Computed values

MnGeTe2 (I41/amd, No. 141)
functional: HSE06
theoretical VBM–CBM gap: 0.62 eV

Li4WO5 (Cc, No. 9)
functional: r2SCAN+U
theoretical VBM–CBM gap: 3.34 eV
measured: Li4WO5 (P-1): optical gap 4.12 eV (powder, absorption onset in UV-Vis diffuse reflectance)

CsSiPTe (C2)
functional: DD-r2SCANH with spin-orbit coupling
theoretical VBM–CBM gap: 2.55 eV

Si2ClF3 (Cm, No. 8)
functional: HSE06
theoretical VBM–CBM gap: 3.02 eV